First-principles data

r2SCAN+U predicts that double perovskite Ca2MnO6W has a maximum local magnetic moment of 4.20 μ_B, a saturation magnetisation μ_0M_s of 0.00 T and a ferromagnetic stabilization energy relative to the lowest competing magnetic order of -7 meV per magnetic atom. When it is measured, the ordered moment is 4.91 μB (for Mn, 1.9 K, neutron powder diffraction).